- (11-20)-oriented rhombohedral LaLuCO surface [R3m], 7.1 Å thin film: revPBE+D3(BJ) ionization potential 2.4 eV
- (10-10)-oriented wurtzite CdTe surface, 11.8 Å thin film: PBE ionization potential 5.2 eV [observed: CdTe (F-43m): ionisation energy 5.9 eV (photoemission threshold)]
- (110)-oriented tetragonal HfZrO₄ surface [I4₁/a], 3.6 Å thin film: PBEsol ionization potential 6.1 eV
- orthorhombic Sb₂Se₃ [Pnma], 2D sheet, 2-layer slab: HSE06@PBE ionization potential 5.2 eV [observed: Sb2Se3 (orthorhombic, Pbnm setting, Pnma): ionisation energy 5.13 eV ((100) face, XPS valence band edge and secondary electron cut-off)]
- monoclinic BiSbSeTe₂ [C2/m], 2D sheet, 2-layer slab: HSE06@PBE ionization potential 5.0 eV
- MgV2O6 [C2/m], (110) surface, 9.8 Å film: LDA ionization potential 7.6 eV
- (001)-oriented monoclinic ZrO₂ surface, 7.8 Å thin film: PBE ionization potential 7.1 eV
- monoclinic Sn₃S₂Se₄ [Cm], 2D sheet, 1-layer-thick film: HSE06@PBE (remark: doubtful) ionization potential 6.4 eV
- (100)-oriented orthorhombic GeSc₂Se₂Te₂ surface [Imm2], 14.0 Å thin film: PBEsol ionization potential 4.5 eV
- CdHgTe₂, slab model of the (11-20) surface, around 9 Å thick, {110} surface in the parent cubic setting, substitutional S on the outermost Te sites: PBE ionization potential 5.4 eV
- (11-20)-oriented trigonal Ge₃Si surface [P3m1], 9.9 Å thick hydrogen-passivated film: HSE06 ionization potential 4.9 eV
- (010)-oriented orthorhombic PdSeS surface [P2₁2₁2₁], 8.6 Å thin film: PBE ionization potential 4.8 eV
- fluorite CdF2 [Fm-3m], (111) surface, 15.8 Å film: RPBE ionization potential 8.1 eV [observed: CdF2 (Fm-3m): ionisation energy 11.7 eV (photoemission threshold, Ar-sputtered and annealed surface, UPS)]
- trigonal Pt₄SeS₇ [P3m1], 2D sheet, 1-layer-thick film: HSE03 (remark: doubtful) ionization potential 6.7 eV
- SnGe2Te3 [Cm], (010) surface, 4.3 Å film: PW91 ionization potential 4.4 eV
- ZnTe, (10-10) film, about 11 Å thick: PBE+D3 ionization potential 5.2 eV